When a two-dimensional (2D) nanosheet of indium(II) telluride (InTe) (strained +0.5% along both in-plane axes) is calculated with LDA, the electron affinity (EA) is 4.03 eV.
When RbMg2AsSe (I-4m2) (-0.5% biaxial strain in the (001) plane) is calculated with HSE06, the computed minimum direct energy gap is 1.476 eV.
We ran PBEsol on MgZnSeTe (Pmm2) and found that its electron effective mass is 0.14 m₀.
When orthorhombic AlBN$_{2}$ (Pmma, orthorhombic) is calculated with rev-vdW-DF2, the a-axis lattice constant is 6.759 Å, the unit-cell parameter b is 2.755 Å, the c is 5.013 Å, the mass per unit volume is 2.341 g/cm3 and the ⟨d$_{NN}$⟩ is 1.542 Å.
When orthorhombic Sn$_{2}$NF$_{4}$Cl (Pmmm, orthorhombic) is calculated with PBEsol, the volume per atom is 20.2 Å³/atom.
When cubic Ta$_{3}$SiC$_{4}$ (P$\bar{4}$3m, cubic) is calculated with PET-OMat-S (machine-learned potential), the isotropic shear modulus μ (Hill approximation) is 55.74 GPa, the modulus of elasticity (Hill average) is 152.9 GPa, the C11 is 251.4 GPa, the C12 is 172.1 GPa, the C44 is 69.99 GPa and the ν$_{VRH}$ is 0.372.
When rhombohedral ZnGaAlO$_{4}$ (R3m, rhombohedral) is calculated with PBE, the hole effective mass (harmonic mean over directions) is 1.195 m₀.
When tetragonal VZnCuO$_{4}$ (P4$_{1}$22, tetragonal) is calculated with r²SCAN, the highest spin moment of any atom is 0.860 μB.
We ran PBEsol on cubic diamond (carbon) (+3.6% equibiaxial strain in (001), other strain components zero) (remark: doubtful) and found that its E$_{strain}$ is 46.36 meV atom⁻¹.
When tetragonal ordered CdTe$_{0.5}$Se$_{0.5}$ (P$\bar{4}$m2, tetragonal) ((001) plane strained biaxially by -1.5%) is calculated with PBE (remark: without LO-TO splitting), the highest Γ-point phonon frequency is 157 cm^-1.
When ZrMoTe4 (P-6m2) (+3% biaxial strain in the (0001) plane) is calculated with LDA, the E$_{strain}$ is 16.34 meV atom⁻¹ and the average in-plane stress (tensile positive) is 3.341 GPa.
When orthorhombic Ga$_{2}$PdLu (Cmmm, orthorhombic) (in the LaPdGa$_{2}$ lattice) is calculated with PBE, the density of states N(E) averaged over approximately E$_{F}$ ± 0.2 eV is 0.504 states/eV per atom.
When rhombohedral Al$_{5}$BN$_{6}$ (R3, rhombohedral) (ε_[0001] = +1.2%, uniaxial) is calculated with HSE06@PBE, the computed band gap is 5.76 eV.
We ran PBEsol on Fe12Pt3Pd (I4/mmm) and found that its E$_{f}$ is 0.00 eV atom⁻¹.
We ran PBEsol on rhombohedral AgIr$_{8}$La$_{3}$ (R3m, rhombohedral) (+1.5% equibiaxial strain in (0001), other strain components zero) and found that its density of states N(E) averaged over approximately E$_{F}$ ± 0.4 eV is 0.784 states/eV per atom, its E$_{strain}$ is 11.38 meV atom⁻¹ and its average in-plane stress (tensile positive) is 6.466 GPa.
We ran PBE+D3(BJ) on WVS3Se (P3m1) (+3% uniaxial strain along [11-20], other dimensions held) and found that its ⟨d$_{NN}$⟩ is 2.393 Å, its minimum first-shell distance around S is 2.327 Å and its maximum first-shell S–neighbour separation r$_{max}$ is 2.430 Å.
When MnFePdNi (P4mm) (+3.38% shear strain between [100] and [001]) is calculated with LDA, the density of states N(E) averaged over approximately E$_{F}$ ± 0.2 eV is 0.822 states/eV per atom, the average electron speed at the Fermi level is 3.137 10⁵ m/s, the spin polarisation in the vicinity of the Fermi level is -46.27 % and the highest spin moment of any atom is 3.444 μB.
Experiment gives Si (Fd-3m) a Poisson's ratio of 0.27 (single crystal, in (100) plane), a longitudinal speed of sound of 8.4 km/s (298 K) and a transverse speed of sound of 5.39 km/s (single crystal). Experiment gives Si (cubic, Fd-3m) a Knoop hardness of 1150 kgf/mm², or 11.28 GPa (298 K). Experiment gives Si (diamond-type, Fd-3m) a Debye temperature of 636 K (calorimetric). When bct elemental silicon (I4/mmm, tetragonal) is calculated with PET-OMAD-S (machine-learned potential), the C44 is 41.60 GPa, the ν$_{VRH}$ is 0.312, the theoretical Vickers hardness (H$_{v}$, empirical model) is 5.372 GPa, the polycrystalline longitudinal sound velocity is 7.687 km s⁻¹, the shear sound speed (polycrystalline) is 4.016 km s⁻¹ and the elastic-constant Debye temperature T$_{D}$ is 483.8 K.
When rhombohedral lithium scandium tetrafluoride (LiScF$_{4}$) (R$\bar{3}$m, rhombohedral) (at a pressure of 1.5 GPa) is calculated with LDA, the volume per atom is 10.2 Å³/atom.
We ran PBEsol on C49 TiSi2 (Cmcm) (-3% uniaxial strain along [010]) and found that its density of states N(E) averaged over approximately E$_{F}$ ± 0.2 eV is 0.272 states/eV per atom.
Experiment gives unstrained EuTiO3 (Pm-3m) a volume of 11.91 Å³/atom (diffraction). When cubic europium(II) titanate (EuTiO$_{3}$) (Pm$\bar{3}$m, cubic) ((001) plane strained biaxially by +1.5%) is calculated with PBEsol, the volume per atom is 11.9 Å³/atom.
Experimentally, Bi2O2Se (I4/mmm) has a = 3.88, c = 12.16 Å (tetragonal layered). When tetragonal bismuth oxyselenide (Bi$_{2}$O$_{2}$Se) (I4/mmm, tetragonal) is calculated with PBE, the a-axis lattice constant is 3.925 Å, the c is 12.39 Å, the mass per unit volume is 9.203 g/cm3, the ⟨d$_{NN}$⟩ is 2.537 Å, the minimum first-shell distance around Se is 3.320 Å and the maximum first-shell Se–neighbour separation r$_{max}$ is 3.925 Å.
When VOF3 (Pnc2) is calculated with PBE+D3(BJ), the E$_{f}$ is -2.49 eV atom⁻¹.
We ran PBEsol on InAgO (Cmme) and found that its density of states N(E) averaged over approximately E$_{F}$ ± 0.4 eV is 0.134 states/eV per atom and its ω$_{max}$(Γ) of the simulation cell is 457.2 cm^-1.